hafnium digermanide (HfGe₂) (Cmcm) was studied in r²SCAN, where its α_V/3 at 1000 K equals 10.9 10⁻⁶/K and its α_V/3 at 1300 K equals 11.0 10⁻⁶/K.

Within r²SCAN, kotulskite (palladium monotelluride) (P6₃/mmc) is found to have an α_V/3 at 100 K of 12.5 10⁻⁶/K, an α_V/3 at 200 K of 14.5 10⁻⁶/K, an α_V/3 at 300 K of 15.0 10⁻⁶/K, an α_V/3 at 400 K of 15.2 10⁻⁶/K, an α_V/3 at 500 K of 15.3 10⁻⁶/K and an α_V/3 at 700 K of 15.4 10⁻⁶/K.

Within r²SCAN, yttrium nickel borocarbide (YNi₂B₂C) (I4/mmm) is found to have an α_V/3 at 1300 K of 10.1 10⁻⁶/K.

Within r²SCAN, 2H-CuYO₂ is found to have an α_V/3 at 100 K of -1.2 10⁻⁶/K, an α_V/3 at 200 K of 1.2 10⁻⁶/K, an α_V/3 at 300 K of 2.5 10⁻⁶/K, an α_V/3 at 400 K of 3.2 10⁻⁶/K, an α_V/3 at 500 K of 3.5 10⁻⁶/K and an α_V/3 at 700 K of 3.9 10⁻⁶/K.

Within r2SCAN+rVV10, hexagonal boron nitride is found to have an α_V/3 at 100 K of 6.5 10⁻⁶/K, an α_V/3 at 200 K of 8.7 10⁻⁶/K, an α_V/3 at 300 K of 9.3 10⁻⁶/K, an α_V/3 at 400 K of 9.7 10⁻⁶/K and an α_V/3 at 500 K of 10.0 10⁻⁶/K. In experiments on BN (P63/mmc), the linear thermal expansion coefficient is 4.1 10⁻⁶/K (hexagonal, ceramic, hot isostatically pressed, porosity up to 2%).

Within r²SCAN, chalcopyrite zinc silicon arsenide (I4̄2d) is found to have an α_V/3 at 1000 K of 7.5 10⁻⁶/K and an α_V/3 at 1300 K of 7.5 10⁻⁶/K.

Within r²SCAN, BeSnP2 (I-42d) is found to have an α_V/3 at 100 K of 1.1 10⁻⁶/K, an α_V/3 at 200 K of 3.9 10⁻⁶/K, an α_V/3 at 300 K of 5.5 10⁻⁶/K, an α_V/3 at 400 K of 6.3 10⁻⁶/K, an α_V/3 at 500 K of 6.7 10⁻⁶/K and an α_V/3 at 700 K of 7.2 10⁻⁶/K.

Ag₂SrSi₂ (I4/mmm) was studied in r²SCAN, where its α_V/3 at 100 K equals 12.2 10⁻⁶/K, its α_V/3 at 200 K equals 15.9 10⁻⁶/K, its α_V/3 at 300 K equals 16.9 10⁻⁶/K, its α_V/3 at 400 K equals 17.3 10⁻⁶/K, its α_V/3 at 500 K equals 17.6 10⁻⁶/K and its α_V/3 at 700 K equals 17.8 10⁻⁶/K.

Within r²SCAN, SnCuTi (P6₃mc) is found to have an α_V/3 at 1000 K of 9.1 10⁻⁶/K.

trivanadium tetrasulfide (V₃S₄) (C2/m) was studied in r²SCAN, where its α_V/3 at 1000 K equals 12.1 10⁻⁶/K and its α_V/3 at 1300 K equals 12.2 10⁻⁶/K.

Within r²SCAN, beta-GaNi is found to have an α_V/3 at 100 K of 12.5 10⁻⁶/K, an α_V/3 at 200 K of 16.4 10⁻⁶/K, an α_V/3 at 300 K of 17.4 10⁻⁶/K, an α_V/3 at 400 K of 17.8 10⁻⁶/K, an α_V/3 at 500 K of 18.0 10⁻⁶/K and an α_V/3 at 700 K of 18.2 10⁻⁶/K. Measurements on it find a linear thermal expansion coefficient of 15.7 10⁻⁶/K (293 K, provisional recommended values).

famatinite Cu₃SbS₄ was studied in r²SCAN, where its α_V/3 at 1000 K equals 13.6 10⁻⁶/K and its α_V/3 at 1300 K equals 13.9 10⁻⁶/K.

Within r²SCAN, MgCu₂SiS₄ (Pmn2₁) is found to have an α_V/3 at 1300 K of 11.1 10⁻⁶/K.

Ga₃InO₆ (P1̄) was studied in r²SCAN, where its α_V/3 at 1000 K equals 7.0 10⁻⁶/K and its α_V/3 at 1300 K equals 7.1 10⁻⁶/K.

delta-strontium metasilicate was studied in r²SCAN, where its α_V/3 at 100 K equals 4.5 10⁻⁶/K, its α_V/3 at 200 K equals 7.2 10⁻⁶/K, its α_V/3 at 300 K equals 8.3 10⁻⁶/K, its α_V/3 at 400 K equals 8.9 10⁻⁶/K, its α_V/3 at 500 K equals 9.2 10⁻⁶/K and its α_V/3 at 700 K equals 9.6 10⁻⁶/K.

Within r²SCAN, farringtonite trimagnesium phosphate is found to have an α_V/3 at 100 K of 2.4 10⁻⁶/K, an α_V/3 at 200 K of 5.9 10⁻⁶/K, an α_V/3 at 300 K of 7.7 10⁻⁶/K, an α_V/3 at 400 K of 8.7 10⁻⁶/K, an α_V/3 at 500 K of 9.3 10⁻⁶/K and an α_V/3 at 700 K of 9.9 10⁻⁶/K. In experiments on it, the linear thermal expansion coefficient is 7.97 10⁻⁶/K (farringtonite, Mg3(PO4)2-I, 293 K, high-temperature powder XRD).

C40 titanium disilicide (P6₂22) was studied in r²SCAN, where its α_V/3 at 100 K equals 3.6 10⁻⁶/K, its α_V/3 at 200 K equals 8.0 10⁻⁶/K, its α_V/3 at 300 K equals 9.6 10⁻⁶/K, its α_V/3 at 400 K equals 10.2 10⁻⁶/K, its α_V/3 at 500 K equals 10.6 10⁻⁶/K and its α_V/3 at 700 K equals 10.9 10⁻⁶/K. As measured, TiSi2 (Fddd) has a linear thermal expansion coefficient of 12.5 10⁻⁶/K.

Within r²SCAN, AlGaN₂ (Pmc2₁) is found to have an α_V/3 at 1000 K of 5.8 10⁻⁶/K and an α_V/3 at 1300 K of 5.9 10⁻⁶/K.

ScAlN2 (Pmc21) was studied in r²SCAN, where its α_V/3 at 1300 K equals 6.1 10⁻⁶/K.

Within r2SCAN+rVV10, Cd2TeSe (P-4m2) is found to have an α_V/3 at 1000 K of 4.3 10⁻⁶/K and an α_V/3 at 1300 K of 4.3 10⁻⁶/K.

Within r²SCAN, NiAs-type titanium monoantimonide (P6₃/mmc) is found to have an α_V/3 at 1000 K of 9.9 10⁻⁶/K.

Within r2SCAN+rVV10, Al₄Sb₃As (P4̄3m) is found to have an α_V/3 at 100 K of 1.0 10⁻⁶/K, an α_V/3 at 200 K of 3.6 10⁻⁶/K, an α_V/3 at 300 K of 4.6 10⁻⁶/K, an α_V/3 at 400 K of 5.0 10⁻⁶/K, an α_V/3 at 500 K of 5.2 10⁻⁶/K and an α_V/3 at 700 K of 5.4 10⁻⁶/K.

Within r²SCAN, thiospinel Ir₂CuS₄ (Fd3̄m) is found to have an α_V/3 at 100 K of 3.7 10⁻⁶/K, an α_V/3 at 200 K of 6.7 10⁻⁶/K, an α_V/3 at 300 K of 7.8 10⁻⁶/K, an α_V/3 at 400 K of 8.3 10⁻⁶/K, an α_V/3 at 500 K of 8.5 10⁻⁶/K and an α_V/3 at 700 K of 8.8 10⁻⁶/K.

anduoite (ruthenium diarsenide) was studied in r²SCAN, where its α_V/3 at 100 K equals 3.4 10⁻⁶/K, its α_V/3 at 200 K equals 5.9 10⁻⁶/K, its α_V/3 at 300 K equals 6.6 10⁻⁶/K, its α_V/3 at 400 K equals 6.9 10⁻⁶/K, its α_V/3 at 500 K equals 7.0 10⁻⁶/K and its α_V/3 at 700 K equals 7.1 10⁻⁶/K.

low-barium disilicate was studied in r²SCAN, where its α_V/3 at 1000 K equals 13.7 10⁻⁶/K.

Within r2SCAN+rVV10, SnS2 (R-3m) is found to have an α_V/3 at 1000 K of 12.0 10⁻⁶/K.

Within r²SCAN, Zr3Zn3C (Fd-3m) is found to have an α_V/3 at 100 K of 6.4 10⁻⁶/K, an α_V/3 at 200 K of 9.0 10⁻⁶/K, an α_V/3 at 300 K of 9.9 10⁻⁶/K, an α_V/3 at 400 K of 10.4 10⁻⁶/K, an α_V/3 at 500 K of 10.6 10⁻⁶/K and an α_V/3 at 700 K of 10.9 10⁻⁶/K.

half-Heusler BiCuMg (F4̄3m) was studied in r²SCAN, where its α_V/3 at 100 K equals 12.9 10⁻⁶/K, its α_V/3 at 200 K equals 16.7 10⁻⁶/K, its α_V/3 at 300 K equals 17.6 10⁻⁶/K, its α_V/3 at 400 K equals 18.0 10⁻⁶/K, its α_V/3 at 500 K equals 18.2 10⁻⁶/K and its α_V/3 at 700 K equals 18.4 10⁻⁶/K.

Within r2SCAN+rVV10, wurtzite cadmium telluride (P6₃mc) is found to have an α_V/3 at 1000 K of 4.9 10⁻⁶/K and an α_V/3 at 1300 K of 4.9 10⁻⁶/K.

vanadium monosulfide (VS) (P6₃/mmc) was studied in r²SCAN, where its α_V/3 at 1000 K equals 11.4 10⁻⁶/K and its α_V/3 at 1300 K equals 11.5 10⁻⁶/K.

IrO2 (Pa-3) was studied in r²SCAN, where its α_V/3 at 100 K equals 1.1 10⁻⁶/K, its α_V/3 at 200 K equals 2.7 10⁻⁶/K, its α_V/3 at 300 K equals 3.9 10⁻⁶/K, its α_V/3 at 400 K equals 4.6 10⁻⁶/K, its α_V/3 at 500 K equals 5.0 10⁻⁶/K and its α_V/3 at 700 K equals 5.3 10⁻⁶/K. As measured, IrO2 (P42/mnm) has a linear thermal expansion coefficient of 3.8 10⁻⁶/K (in the basal plane, 300 K).

Within r²SCAN, OII-hafnia is found to have an α_V/3 at 100 K of 4.1 10⁻⁶/K, an α_V/3 at 200 K of 6.9 10⁻⁶/K, an α_V/3 at 300 K of 8.4 10⁻⁶/K, an α_V/3 at 400 K of 9.1 10⁻⁶/K, an α_V/3 at 500 K of 9.5 10⁻⁶/K and an α_V/3 at 700 K of 9.9 10⁻⁶/K. Experiment gives HfO2 (P21/c) a linear thermal expansion coefficient of 5.27 10⁻⁶/K (295 K, compiled room-temperature measurements).